With PBEsol, we obtain for Au2SiS3 (#9) a ΔEf of -0.26 eV per atom.

Calculations on cesium potassium hafnium fluoride (CsKHfF6) (#149) with r2SCAN yield a ΔEf of -3.67 eV per atom.

With r2SCAN-L, we obtain for fct FePt a ΔEf of -0.22 eV per atom. As measured, FePt (P4/mmm) has a formation enthalpy of -45.9 kJ/mol (give or take 0.02).

With BEEF-vdW, we obtain for ordered CsK0.5Rb0.5O2Cl (#8) a ΔEf of -1.36 eV per atom.

Calculations on ordered Pd3In1.5Ga0.5Tl (#65) with SevenNet-l3i5 (machine-learned potential) yield a ΔEf of -0.38 eV per atom.

Calculations on WNb4 (C2/m) with PET-OMAD-S (machine-learned potential) yield a ΔEf of 0.00 eV per atom.

With LAK, we obtain for ordered Sn0.375Si0.625 (#8) a ΔEf of 0.17 eV per atom.

Calculations on Ge2ClF5 (#107) with PBEsol yield a ΔEf of -2.00 eV per atom.

With PET-OMAD-S (machine-learned potential), we obtain for intermetallic Ag5Pd (#189) a ΔEf of -0.02 eV per atom.

Calculations on Cd3STe2 (#186) with HSE06 (remark: doubtful: it includes the strain energy of another functional's geometry) yield a ΔEf of -0.62 eV per atom.

With PET-OMat-S (machine-learned potential), we obtain for intermetallic Ti3MoRh2 (#123) a ΔEf of -0.60 eV per atom.

Calculations on Rb2PoI6 (#87) with LAK yield a ΔEf of -1.12 eV per atom.

Calculations on lanthanum gold silicide (LaAu2Si2) (#139) with HSE06 yield a ΔEf of -0.56 eV per atom.

Calculations on SnSiGe4N8 (Pm) with PBEsol (remark: doubtful: two programs disagree under PBEsol) yield a ΔEf of -0.20 eV per atom.

Calculations on SnPb5Te6 (P-31m) with LDA (remark: doubtful: it includes the strain energy of another functional's geometry) yield a ΔEf of -0.27 eV per atom.

With r2SCAN+D3(BJ)-ATM, we obtain for LaAsO3 (R3m) a ΔEf of -2.54 eV per atom.

Calculations on W3Ta (Ama2) with rMS-RPBEl (remark: doubtful: it includes the strain energy of another functional's geometry) yield a ΔEf of 0.05 eV per atom.

With HSE06, we obtain for intermetallic CoCuAl2 (#67) (remark: doubtful: it includes the strain energy of another functional's geometry) a ΔEf of -0.28 eV per atom.

With PBEsol, we obtain for Zr3CN2 (#189) a ΔEf of -1.10 eV per atom.

Calculations on AgTaS3 (Cmcm) with BLYP (remark: doubtful: it includes the strain energy of another functional's geometry) yield a ΔEf of -0.65 eV per atom.

Calculations on potassium lithium magnesium selenide (KLiMgSe2) (#119) with PBEsol yield a ΔEf of -1.26 eV per atom.

Calculations on PdPtZn10 (C2/m) with AM05 (remark: doubtful: it includes the strain energy of another functional's geometry) yield a ΔEf of -0.24 eV per atom.

With SCAN+rVV10, we obtain for RbAsS2 (#9) a ΔEf of -0.80 eV per atom.

Calculations on ordered Sn0.5SiGe1.5N4 (#6) with PBEsol (remark: doubtful: two programs disagree under PBEsol) yield a ΔEf of -0.39 eV per atom.